Crystal, Symmetry, Functional, Calculated Eg [eV], experimental value
Bi2Ca, Cmcm, HSE06, 0.00, "band gap 0 eV (a metal, no gap)"
BaGe2S5, C2, r2SCAN+rVV10, 2.85, -
VOsF8, P2/c, r2SCAN+U, 0.00, -
TlRbSe, Pnma, HSE06, 2.01, -
Ta3Sr2TlO11, P63/m, HSE06, 4.54, -
Cs3AgCl4, P-4m2, r2SCAN+rVV10, 2.67, -
NaHgIn4, Pmmm, r2SCAN, 0.00, -
RuY3I3, P21/m, HSE06, 0.06, -
Cs3CoO3I, P21, r2SCAN+U+rVV10, 1.76, -
sodium peroxide (Na2O2), P-62m, evGW0, 6.58, -
PbZnCs2, Cmcm, HSE06, 0.82, -
MnScO3, R3m, r2SCAN+U+rVV10, 0.99, -
CdNaKTe2, P3m1, HSEsol, 1.38, -
SnRa2, Pnma, HSE06, 0.24, -
Bi2AgNa3O6, C2, DD-r2SCANH with spin-orbit coupling, 2.70, -
Th2LaPS4, Pna21, r2SCAN+rVV10, 0.77, -
PbPoS3, Pnma, HSE06, 1.38, -
W2BaLi2O8, P-3, HSE06, 6.76, -
ordered NbI1.5Br2.5, Cm, r2SCAN+rVV10, 0.57, -
Tc2V3F15, P-1, r2SCAN+U, 0.00, -
ordered ZrBr0.5Cl2.5, Amm2, HSE06, 1.10, -
Lu2TlRb2F9, P-3m1, HSE06, 6.63, -
YbBa2I6, P-62m, HSE06, 2.45, -
KIn2, Imma, r2SCAN, 0.00, -